Mo4ScTa (F-43m) was studied in PET-MAD-S 1.6 (machine-learned potential), where its Voigt–Reuss–Hill shear modulus equals 67.03 GPa, its isotropic Young's modulus in the Voigt–Reuss–Hill (VRH) scheme equals 176.2 GPa, its elastic stiffness coefficient c11 equals 251.4 GPa, its elastic stiffness coefficient c12 equals 111.7 GPa, its elastic stiffness coefficient c44 equals 65.21 GPa and its Poisson's ratio from the Hill-averaged bulk and shear moduli equals 0.314.
Within rev-vdW-DF2, Br6PtSe2 (P-1) is found to have a Voigt–Reuss–Hill shear modulus of 4.31 GPa, an isotropic Young's modulus in the Voigt–Reuss–Hill (VRH) scheme of 11.62 GPa and a Poisson's ratio from the Hill-averaged bulk and shear moduli of 0.348.
Within PET-OMAD-S (machine-learned potential), CaMg3Te4 (Pm-3m) is found to have a Voigt–Reuss–Hill shear modulus of 29.17 GPa, an isotropic Young's modulus in the Voigt–Reuss–Hill (VRH) scheme of 71.27 GPa, a max. Γ phonon freq. (computed cell) of 223.2 1/cm, a CaTe–MgTe mixing energy (Fm-3m endmembers as reference) of 35.49 meV atom⁻¹, a Poisson's ratio from the Hill-averaged bulk and shear moduli of 0.222 and a longitudinal wave velocity of the polycrystalline aggregate of 4.141 km/s.
Within PBEsol, potassium hexafluorotantalate(V) (Fm-3m) is found to have a Voigt–Reuss–Hill shear modulus of 5.87 GPa, an isotropic Young's modulus in the Voigt–Reuss–Hill (VRH) scheme of 15.76 GPa, an elastic stiffness coefficient c11 of 43.70 GPa, an elastic stiffness coefficient c12 of 3.22 GPa and an elastic stiffness coefficient c44 of 1.67 GPa.
LiPtSnY (F-43m) was studied in PET-OMAD-S (machine-learned potential), where its Voigt–Reuss–Hill shear modulus equals 45.10 GPa, its isotropic Young's modulus in the Voigt–Reuss–Hill (VRH) scheme equals 117.2 GPa, its elastic stiffness coefficient c11 equals 134.1 GPa, its elastic stiffness coefficient c12 equals 79.19 GPa, its elastic stiffness coefficient c44 equals 62.88 GPa and its Poisson's ratio from the Hill-averaged bulk and shear moduli equals 0.300.
Within PET-OMat-S (machine-learned potential), Ca2FeO2F2 (I4/mmm) is found to have a Voigt–Reuss–Hill shear modulus of 47.04 GPa, an isotropic Young's modulus in the Voigt–Reuss–Hill (VRH) scheme of 119.7 GPa, an elastic stiffness coefficient c11 of 174.6 GPa, an elastic stiffness coefficient c12 of 83.54 GPa, an elastic stiffness coefficient c13 of 35.65 GPa and an elastic stiffness coefficient c33 of 145.7 GPa.
Within PET-OMAD-S (machine-learned potential), Zn2Ge2Bi3As (C2) is found to have a Voigt–Reuss–Hill shear modulus of 18.08 GPa, an isotropic Young's modulus in the Voigt–Reuss–Hill (VRH) scheme of 47.94 GPa, a Poisson's ratio from the Hill-averaged bulk and shear moduli of 0.326, a longitudinal wave velocity of the polycrystalline aggregate of 3.142 km/s, a S-wave velocity of the polycrystalline material of 1.598 km/s and a θD from the mean sound velocity of 174.2 K.
Cu2ZnSiS3Se (Cm) was studied in PET-MAD-S 1.6+D3(BJ) (machine-learned potential), where its Voigt–Reuss–Hill shear modulus equals 32.07 GPa, its isotropic Young's modulus in the Voigt–Reuss–Hill (VRH) scheme equals 85.07 GPa, its Poisson's ratio from the Hill-averaged bulk and shear moduli equals 0.326, its longitudinal wave velocity of the polycrystalline aggregate equals 5.267 km/s, its S-wave velocity of the polycrystalline material equals 2.675 km/s and its θD from the mean sound velocity equals 338.6 K.
AsGa4P2Sb (P-42m) was studied in GFN1-xTB (tight binding), where its Voigt–Reuss–Hill shear modulus equals 27.93 GPa, its isotropic Young's modulus in the Voigt–Reuss–Hill (VRH) scheme equals 73.05 GPa, its elastic stiffness coefficient c11 equals 90.24 GPa, its elastic stiffness coefficient c12 equals 52.31 GPa, its elastic stiffness coefficient c13 equals 48.40 GPa and its elastic stiffness coefficient c33 equals 91.80 GPa.
Within GFN1-xTB (tight binding), InAl2PAs2 (I-4m2) is found to have a Voigt–Reuss–Hill shear modulus of 17.27 GPa, an isotropic Young's modulus in the Voigt–Reuss–Hill (VRH) scheme of 47.58 GPa, an elastic stiffness coefficient c11 of 100.5 GPa, an elastic stiffness coefficient c12 of 40.71 GPa, an elastic stiffness coefficient c13 of 55.06 GPa and an elastic stiffness coefficient c33 of 80.44 GPa.
Within SevenNet-l3i5 (machine-learned potential), Nb8TaW3 (C2/m) is found to have a Voigt–Reuss–Hill shear modulus of 34.83 GPa, an isotropic Young's modulus in the Voigt–Reuss–Hill (VRH) scheme of 98.80 GPa, a max. Γ phonon freq. (computed cell) of 211.2 1/cm, a Nb2W–Nb2Ta mixing energy (I4/mmm endmembers as reference) of -0.145 meV atom⁻¹, a Poisson's ratio from the Hill-averaged bulk and shear moduli of 0.418 and a longitudinal wave velocity of the polycrystalline aggregate of 4.660 km/s.
Within PET-OMAD-S (machine-learned potential), Hf2GaSi3 (R-3m) is found to have a Voigt–Reuss–Hill shear modulus of 16.07 GPa, an isotropic Young's modulus in the Voigt–Reuss–Hill (VRH) scheme of 46.26 GPa, an elastic stiffness coefficient c11 of 168.7 GPa, an elastic stiffness coefficient c12 of 115.1 GPa, an elastic stiffness coefficient c13 of 116.0 GPa and an elastic stiffness coefficient c33 of 129.5 GPa.
Within PBEsol, F6FeFr (R-3m) is found to have a Voigt–Reuss–Hill shear modulus of 5.07 GPa, an isotropic Young's modulus in the Voigt–Reuss–Hill (VRH) scheme of 13.47 GPa, an elastic stiffness coefficient c11 of 22.83 GPa, an elastic stiffness coefficient c12 of 9.65 GPa, an elastic stiffness coefficient c13 of 5.68 GPa and an elastic stiffness coefficient c33 of 30.13 GPa.
BaBiHgRb (F-43m) was studied in PET-MAD-S 1.6 (machine-learned potential), where its Voigt–Reuss–Hill shear modulus equals 13.17 GPa, its isotropic Young's modulus in the Voigt–Reuss–Hill (VRH) scheme equals 32.90 GPa, its elastic stiffness coefficient c11 equals 35.99 GPa, its elastic stiffness coefficient c12 equals 14.82 GPa, its elastic stiffness coefficient c44 equals 15.23 GPa and its Poisson's ratio from the Hill-averaged bulk and shear moduli equals 0.249.
Within PET-OMat-S (machine-learned potential), Al3RhTi2 (P3m1) is found to have a Voigt–Reuss–Hill shear modulus of 17.86 GPa, an isotropic Young's modulus in the Voigt–Reuss–Hill (VRH) scheme of 50.86 GPa, an elastic stiffness coefficient c11 of 131.8 GPa, an elastic stiffness coefficient c12 of 113.2 GPa, an elastic stiffness coefficient c13 of 71.34 GPa and an elastic stiffness coefficient c33 of 229.5 GPa.
Within PET-OMat-S (machine-learned potential), CdMgS2SeSn (Cm) is found to have a Voigt–Reuss–Hill shear modulus of 26.13 GPa, an isotropic Young's modulus in the Voigt–Reuss–Hill (VRH) scheme of 67.74 GPa, a max. Γ phonon freq. (computed cell) of 266.9 1/cm, a MgCdSnS3–MgCdSnSe3 mixing energy (P3m1 endmembers as reference) of 4.219 meV atom⁻¹, a Poisson's ratio from the Hill-averaged bulk and shear moduli of 0.296 and a longitudinal wave velocity of the polycrystalline aggregate of 4.273 km/s.
Cs2I4InLi (P2/m) was studied in PBEsol, where its Voigt–Reuss–Hill shear modulus equals 5.55 GPa, its isotropic Young's modulus in the Voigt–Reuss–Hill (VRH) scheme equals 14.68 GPa, its Poisson's ratio from the Hill-averaged bulk and shear moduli equals 0.323, its longitudinal wave velocity of the polycrystalline aggregate equals 2.225 km/s and its S-wave velocity of the polycrystalline material equals 1.137 km/s.
Within N12, Cd2HgSSe2 (P3m1) is found to have a Voigt–Reuss–Hill shear modulus of 16.46 GPa, an isotropic Young's modulus in the Voigt–Reuss–Hill (VRH) scheme of 44.57 GPa, an elastic stiffness coefficient c11 of 78.11 GPa, an elastic stiffness coefficient c12 of 39.42 GPa, an elastic stiffness coefficient c13 of 35.17 GPa and an elastic stiffness coefficient c33 of 82.49 GPa.
InN4Sc2Y (C2/m) was studied in PET-OMat-S (machine-learned potential), where its Voigt–Reuss–Hill shear modulus equals 107.7 GPa, its isotropic Young's modulus in the Voigt–Reuss–Hill (VRH) scheme equals 267.1 GPa, its Poisson's ratio from the Hill-averaged bulk and shear moduli equals 0.241, its longitudinal wave velocity of the polycrystalline aggregate equals 7.428 km/s, its S-wave velocity of the polycrystalline material equals 4.341 km/s and its θD from the mean sound velocity equals 614.2 K.
Within PBEsol, GeSi3 (P-3m1) is found to have a Voigt–Reuss–Hill shear modulus of 58.72 GPa, an isotropic Young's modulus in the Voigt–Reuss–Hill (VRH) scheme of 144.0 GPa, an elastic stiffness coefficient c11 of 176.4 GPa, an elastic stiffness coefficient c12 of 50.32 GPa and an elastic stiffness coefficient c13 of 33.61 GPa.
Within PBEsol, LaAuMgSb2 (P3m1) is found to have a Voigt–Reuss–Hill shear modulus of 18.19 GPa, an isotropic Young's modulus in the Voigt–Reuss–Hill (VRH) scheme of 48.94 GPa, an elastic stiffness coefficient c11 of 109.3 GPa, an elastic stiffness coefficient c12 of 39.50 GPa and an elastic stiffness coefficient c13 of 32.91 GPa.
Measurements on AgBr (Fm-3m) find a shear modulus of 8.8 GPa, a Young's modulus of 24.7 GPa, a C11 of 63.13 GPa (195 K), a C12 of 32.8 GPa (cubic, single crystal, 298 K), a C44 of 7.2 GPa (bromyrite, single crystal, 299 K) and a Poisson's ratio of 0.399. Within PBEsol, rock salt silver monobromide is found to have a Voigt–Reuss–Hill shear modulus of 10.62 GPa, an isotropic Young's modulus in the Voigt–Reuss–Hill (VRH) scheme of 29.84 GPa, an elastic stiffness coefficient c11 of 78.56 GPa, an elastic stiffness coefficient c12 of 39.14 GPa, an elastic stiffness coefficient c44 of 6.83 GPa and a Poisson's ratio from the Hill-averaged bulk and shear moduli of 0.405.
CCsFO3Sr (P-6m2) was studied in PBEsol, where its Voigt–Reuss–Hill shear modulus equals 21.41 GPa, its isotropic Young's modulus in the Voigt–Reuss–Hill (VRH) scheme equals 55.89 GPa, its elastic stiffness coefficient c11 equals 82.18 GPa, its elastic stiffness coefficient c12 equals 31.73 GPa and its elastic stiffness coefficient c13 equals 28.54 GPa.
AsInLi (P-3m1) was studied in PBEsol, where its Voigt–Reuss–Hill shear modulus equals 27.56 GPa, its isotropic Young's modulus in the Voigt–Reuss–Hill (VRH) scheme equals 68.34 GPa, its elastic stiffness coefficient c11 equals 83.56 GPa, its elastic stiffness coefficient c12 equals 21.17 GPa, its elastic stiffness coefficient c13 equals 25.04 GPa and its elastic stiffness coefficient c33 equals 84.38 GPa.